Calculated properties

crystal & space group & system & observed & functional & remark & result \\
\hline
double perovskite Ba2ZnMoO6(100) surface & - & ZnMoO4 termination above O, from the bulk band edges & - & HSE06 & - & electron affinity (EA) 4.13 eV \\
tetragonal CaAg2O4 & I41/a & N_O defect, in equilibrium with the competing phases the host would decompose into & - & r2SCAN with HSE06 band edges & - & energy of formation for net charge +2 with the electron chemical potential at the VBM 2.18 eV; energy of formation for net charge +1 with the electron chemical potential at the VBM 3.14 eV; energy of formation for net charge 0 with the electron chemical potential at the VBM 4.31 eV; energy of formation for net charge -1 with the electron chemical potential at the VBM 6.83 eV \\
Pd2Si & P-62m & dilute Nb solute & - & r2SCAN & it replaces Pd; with a chemical potential of -1.02 eV for the replaced atom & solution energy relative to the elemental solute -0.21 eV \\
rhombohedral Sn3GeTe4(11-20) surface & R3m & a half layer of Sn2Te2 termination above SnGeTe2, from the bulk band edges & - & r2SCAN+rVV10 & - & electron affinity (EA) 3.92 eV \\
tetragonal ZnHfN2(001) surface & I41/amd & N termination above ZnHf, from the bulk band edges & - & r2SCAN & - & ionization potential 3.86 eV \\
4H-SiC & P63mc & Li_Si defect, Wyckoff position 2a (0, 0, 0) & - & HSE06 & - & PL FWHM (300 K, electron capture, initial charge -1) 0.36 eV \\
orthorhombic Fe5Ni3(110) surface & Cmmm & a half layer of FeNi termination above Fe & - & r2SCAN & - & work function 4.34 eV \\
NaPTeO5 & P-1 & (10-1) surface, ending in Na over O, from the bulk band edges & - & HSE06 & - & ionization potential 6.41 eV \\
cubic Co3Ni(100) surface & Pm-3m & CoNi termination above 2 Co & - & r2SCAN & - & work function 4.56 eV \\
delafossite CoPdO2(10-11) surface & R-3m & a half layer of Pd termination above O & CoPdO2 (R-3m): work function 7.8 eV (single crystal, (0001) face, scanning tunnelling microscopy) & r2SCAN+U & - & work function 5.55 eV \\
diamond-cubic Ge & Fd-3m & Bi on Ge's site next to In on Ge's site & - & HSE06 & - & pairing energy for Bi_Ge^+1 + In_Ge^-1 ⇌ (Bi_Ge-In_Ge)^0 (> 0 is attractive) 0.41 eV \\
orthorhombic AlSiP3 & Pnma & Va_P defect, 8d: 0.11, 0.06, 0.61 & - & HSE06 & - & (+1/0) charge transition level above the VBM 0.54 eV; (+1/0) charge transition level below the CBM 0.33 eV; (0/-1) charge transition level above the VBM 0.85 eV; (0/-1) charge transition level below the CBM 0.03 eV \\